monoclinic Hf₂Y₃RbO₉ (P2₁/m, monoclinic) was studied in r2SCAN+rVV10, where its magnetization M equals 0.0 μB per atom.
Ag2CO3 (P21/m) was studied in r²SCAN, where its shear modulus equals 17 GPa and its E equals 46 GPa.
Measurements on MnCoY2O6 (P21/c) find a highest zone-centre phonon of 634 cm⁻¹ (polycrystal, 10 K, Raman). monoclinic MnCoY₂O₆ (P2₁/c, monoclinic) was studied in HSE06 (remark: without LO-TO splitting), where its highest-frequency Γ mode without LO–TO splitting equals 664 1/cm.
The (001) surface of monoclinic HfNa₂TeO₆ (P2₁/c, monoclinic) was studied in r²SCAN (remark: may be polar), where its surface energy γ equals 1.7 J/m².
MgZnO2 (P3m1) was studied in derived from HSE06, and from the study of doping limits (r2SCAN, against HSE06's band edges), where its energy difference between the n-type and p-type doping limits equals 4.39 eV.
hexagonal Ti₂BO (P-6m2, hexagonal) was studied in r²SCAN, where its calculated energy gap equals 0.0 eV.
monoclinic MgPbCaTe₃ (C2/m, monoclinic) was studied in r²SCAN, where its magnetization M equals 0.0 μB per atom.
tetragonal Pd₆WTi (P4/mmm, tetragonal) was studied in r²SCAN, where its magnetization M equals 0.0 μB per atom.
triclinic IrY₁₄Li₂O₁₄I₇Br₁₂ (P-1, triclinic) was studied in HSE06, where its calculated energy gap equals 2.2 eV.
Within r2SCAN+rVV10, CuMg3AlTe5 (P1) is found to have a magnetization M of 0.0 μB per atom.
rhombohedral InZnLiS₃ (R3m, rhombohedral) was studied in r²SCAN, where its volumetric mass density equals 4.08 g/cm^3 and its cohesive energy (E_coh) equals 3.41 eV per atom.
orthorhombic CaGe (Cmcm, orthorhombic) was studied in r²SCAN, where its mean atomic volume equals 25 Å^3/atom.
Within r²SCAN, tetragonal TiSiSe (P4/nmm, tetragonal) is found to have a formation energy per atom of -0.9 eV per atom.
Within r²SCAN, YZrF7 (P21) is found to have a formation energy per atom of -4.2 eV per atom.
ζ-vanadium pentoxide was studied in r²SCAN, where its shear modulus equals 37 GPa and its E equals 94 GPa.
orthorhombic Ni₅N (Cmmm, orthorhombic) was studied in r²SCAN (remark: the magnetic order is undecided), where its maximum local magnetic moment equals 0.88 μ_B, its saturation magnetic polarisation Js equals 0.00 T, its modulus of the electron spin polarization P(EF) equals 0.00 % and its E(lowest non-FM order) − E(FM) equals -1 meV per magnetic atom.
Within r²SCAN, trigonal Sm₆Ge₂OsS₁₄ (P3, trigonal) (remark: 4f levels left out) is found to have a calculated minimum direct band gap of 1.35 eV.
Within r²SCAN, trigonal Hf₉GeTe₁₇ (P3m1, trigonal) is found to have a bulk elastic modulus of 21 GPa.
Within r²SCAN, orthorhombic Ta₈RbB₂Te₈ (Pmn2₁, orthorhombic) is found to have an elongation of the equilibrium crystal shape of 7.52, a particle flatness (Wulff model) of 1.51, a proportion of the equilibrium particle surface occupied by the dominant facet type of 76 % and a formation energy E_f of 5 nm NPs of -0.569 eV per atom.
Within r²SCAN, the (211) surface of cubic W₇Ta (Im-3m, cubic) is found to have a surface energy γ of 3.7 J/m².
Within r²SCAN, orthorhombic In₂CdGeN₄ (Pmn2₁, orthorhombic) is found to have a formation energy per atom of -0.1 eV per atom.
tetragonal Ti₂AlO₅F (I4/m, tetragonal) was studied in HSE06, where its calculated minimum direct band gap equals 4.10 eV.
KYMnO4 (Pbcm) was studied in r²SCAN, where its volumetric mass density equals 4.63 g/cm^3, its decomposition energy (negative if stable) equals 25 meV/atom and its cohesive energy (E_coh) equals 5.46 eV per atom.
Within r²SCAN, Fe5Pt3 (P4/mmm) is found to have a maximum local magnetic moment of 3.11 μ_B, a saturation magnetic polarisation Js of 1.66 T, a modulus of the electron spin polarization P(EF) of 50 % and an E(lowest non-FM order) − E(FM) of 4.4 meV per magnetic atom.
triclinic VSbO₅ (P-1, triclinic) was studied in r²SCAN, where its bulk elastic modulus equals 61 GPa.
The (010) surface of orthorhombic PdF₄ (palladium tetrafluoride) (Fdd2, orthorhombic) was studied in r2SCAN+rVV10, where its surface energy γ equals 0.5 J/m².
The (101) surface of orthorhombic Ta₂ZrHfN₆ (Amm2, orthorhombic) was studied in r²SCAN, where its surface energy γ equals 1.4 J/m².
orthorhombic NiCoAs (Amm2, orthorhombic) was studied in r²SCAN, where its bulk elastic modulus equals 156 GPa.
Er6Mg23 (Fm-3m) was studied in r²SCAN (remark: 4f levels left out), where its calculated energy gap equals 0.0 eV.
The (3-2-12) surface of rhombohedral In₄Mg₃ (R-3, rhombohedral) was studied in r2SCAN+rVV10, where its surface energy γ equals 0.5 J/m².
Within HSE06, Sr3Lu(BO3)3 (Cmc21) is found to have a mean atomic volume of 13 Å^3/atom.
tetragonal Sn₃Mo (P4₂/mnm, tetragonal) was studied in PBEsol, where its volumetric mass density equals 7.98 g/cm^3, its decomposition energy (negative if stable) equals 49 meV/atom and its DOS at the Fermi level equals 0.45 per eV per atom.